DFT results

Formula & Symmetry & Case & Method & Remark & Result & experiment \\
\hline
Mg2Zn3S5 & I-4m2 & fixed Mg2Zn3Se5 cell & TM & - & theoretical minimum direct energy gap 2.058 eV & - \\
Cu4Hg2SiGeS8 & Pm & +0.5% [100] uniaxial strain & PBEsol & - & atomic volume 19 Å³/atom & - \\
V2O5 & P-1 & at 3 GPa & LDA & - & atomic volume 11 Å³/atom & V2O5 (Pmmn) at ambient pressure: volume = 12.80 Å³/atom (292 K, diffraction) \\
Mg2AlGa3O8 & R-3m & [11-20], [1-100] shear strain component = +4.5% & N12-SX & - & theoretical minimum direct energy gap 5.655 eV; E_strained − E_unstrained 6.606 meV per atom; shearing stress 4.655 GPa & - \\
Nb2FePtSn2 & I-42d & +3% biaxial strain in the (100) plane & HSE06 & without LO-TO splitting & top zone-centre optical mode 260 cm⁻¹ & - \\
Ge3SiO8 & Pmmm & - & r2SCAN & without LO-TO splitting & top zone-centre optical mode 896 cm⁻¹ & - \\
BaN2 & C2/c & fixed RaN2 cell & r2SCAN & without LO-TO splitting & top zone-centre optical mode 1593 cm⁻¹ & - \\
L12 CrPd3 & - & - & r2SCAN & not the ground state & atomic volume 15 Å³/atom & - \\
ZnAl2Se4 & I-42m & +2% biaxial strain parallel to (110) & HISS & - & atomic volume 25 Å³/atom & unstrained ZnAl2Se4 (I-4): volume = 23.58 Å³/atom (diffraction) \\
Co4PtNi & P6/mmm & - & PET-OMat-S (machine-learned potential) & - & bulk modulus K 192 GPa & - \\
YSc2Cu3O6 & C2/m & - & PBEsol & doubtful: it relaxed to a cell whose proportions differ from the given one's by over 8% & polycrystalline longitudinal elastic wave velocity vl 6.406 km s⁻¹; S-wave velocity of the polycrystalline material 2.978 km s⁻¹; elastic Debye temperature θD 421.0 K & - \\
HfSn2PtS8 & C2/m & - & BEEF-vdW & - & bulk modulus K 40 GPa & - \\
La3NiAl5 & P-62m & - & SevenNet-0 (machine-learned potential) & without LO-TO splitting & top zone-centre optical mode 248 cm⁻¹ & - \\
CaNi2Ge2 & I4/mmm & - & r2SCAN & - & ρph(300 K) in the ab plane 19.43 μΩ cm; e-ph resistivity at room temperature (I ∥ c) 16.75 μΩ cm; e-ph coupling constant 0.436; electron mean free path at room temperature 5.953 nm & - \\
Rb2AuCuSe2 & C2/m & +1% [100] uniaxial strain & r2SCAN & - & static dielectric constant κ 7 & - \\
InAl4Sb5 & Imm2 & - & PET-OMAD-S (machine-learned potential) & - & atomic volume 30 Å³/atom & - \\
AlCo2Ni & P4/mmm & - & PBEsol+DMFT & - & maximum PM-phase persistent d-shell moment 0.722 μ_B; max. d-shell μ_inst 1.541 μ_B; quasi-particle mass in units of the bare band mass 2.110 & - \\
Al7NP6 & I-4m2 & on the lattice of Ga7NP6 & PBEsol & - & lowest zone-center optical phonon frequency (negative if imaginary) 77.09 cm⁻¹ & - \\
chalcopyrite CdSiAs2 & - & -1% biaxial strain parallel to (100) & r2SCAN & without LO-TO splitting & top zone-centre optical mode 391 cm⁻¹ & - \\
CaZnAsF & P4/nmm & - & PBEsol & - & bulk modulus K 65 GPa & - \\
SrBr2 & Fm-3m & fixed BaBr2 cell & HSE06 & - & lowest zone-center optical phonon frequency (negative if imaginary) 63.76 cm⁻¹ & - \\
Sr2Mn2OTe2F2 & I4/mmm & -1% [110] uniaxial strain & HSE06 & - & theoretical energy band gap 2.4 eV & - \\
RbNaCaH4 & I4mm & - & BLYP & - & atomic volume 20 Å³/atom & - \\
Sc3CoAl4 & Im-3m & - & MS-B86bl & - & formation enthalpy -0.2 eV atom⁻¹ & - \\
MgTeSe4 & P2/c & - & LAK & - & density of states within about 0.4 eV of the Fermi energy 0.374 states/eV per atom & - \\
Au2MgZn & P4/mmm & - & LAK & doubtful & Fermi-surface average of vF 13.19 10⁵ m/s & - \\
Sc3Zn2Ga & P-3m1 & -0.8% biaxial strain parallel to (0001) & PBEsol & - & atomic volume 18 Å³/atom & - \\
Ga3B2Sb5 & R3m & - & r2SCAN & without LO-TO splitting & top zone-centre optical mode 567 cm⁻¹ & - \\
Sr2TaNbF14 & Pm & +0.75% biaxial strain in the (001) plane & PET-OMAD-S+D3(BJ) (machine-learned potential) & - & atomic volume 13 Å³/atom & - \\
Y2Au2Al & Cmmm & - & PET-MAD-S 1.6 (machine-learned potential) & - & atomic volume 23 Å³/atom & - \\
Sc4HfTiIn6 & I4/mmm & +2.25% biaxial strain parallel to (001) & r2SCAN & - & lattice parameter a 4.531 Å; calculated density 6.862 g/cm^3; mean nearest-neighbor separation 3.111 Å; shortest Hf nearest-neighbour distance 3.077 Å; largest Hf–ligand distance in the first coordination shell 3.204 Å & - \\
Ba2GeO4 & Fddd & - & PBEsol & - & G_VRH 17.20 GPa; Young's modulus (Voigt–Reuss–Hill average) 47.85 GPa; ν_VRH 0.391; polycrystalline longitudinal elastic wave velocity vl 4.227 km s⁻¹; S-wave velocity of the polycrystalline material 1.788 km s⁻¹ & - \\